RPBE gives HgMnSSe [P3m1] a largest atomic spin magnetic moment of 4.191 Bohr magnetons.

DFT (PBE) gives LaBaLiTeO6 [F-43m] a CBM effective mass of 0.87 m0.

DFT (PBEsol) gives ordered Ta0.75Nb0.25N [C2] (+2.25% shear strain between [010] and [100]) (remark: doubtful) a CBM effective mass of 0.49 m0.

DFT (PBEsol) gives In3GaAl2N6 [P3m1] (remark: doubtful: the gap is so narrow that the bands may be inverted) a CBM effective mass of 0.09 m0.

HSE06@PBE gives Zr2BaPbO6 [P4/mmm] a calculated minimum direct energy gap of 4.811 eV.

DFT (PBE) predicts that Fe2LuO4 [C2/m] has a largest atomic spin magnetic moment of 3.589 Bohr magnetons.

DFT (PBE) gives CdBe2Ge2 [P4/nmm] a cell volume per atom of 16 A^3/atom.

PET-OMAD-S (machine-learned potential) gives Mg3HgAg2Y3 [Amm2] a VRH shear modulus G of 19.66 GPa, a Young's modulus (Voigt–Reuss–Hill average) of 52.64 GPa, a Poisson's ratio ν_H in the Hill approximation of 0.339, a polycrystalline longitudinal sound velocity of 3.631 km s⁻¹, a speed of sound (shear waves, polycrystal) of 1.794 km s⁻¹ and a Debye temperature derived from elastic moduli of 211.3 K.

DFT (PBEsol) predicts that HfCe2O6 [Immm] (+3% uniaxial strain along [100], other dimensions held) has a m_h* (harmonic average over directions) of 1.589 m0, an energy difference ΔE with respect to the unstrained lattice of 9.814 meV/atom and a tension-positive uniaxial stress of 8.805 GPa.

DFT (r2SCAN) predicts that rock-salt ScN [Fm-3m] has a bulk modulus B of 214 GPa. As measured, it has a bulk modulus of 221 GPa (powder, synchrotron XRD in a diamond anvil cell to 53.9 GPa).

DFT (PBE) predicts that ordered In0.375Ga0.25Al0.375N [P3m1] has a calculated VBM–CBM gap of 0.5 eV.

DFT (r2SCAN) predicts that Ge2CO6 [C2] (remark: doubtful: it includes the strain energy of another functional's geometry) has an enthalpy of formation of -1.5 eV atom⁻¹.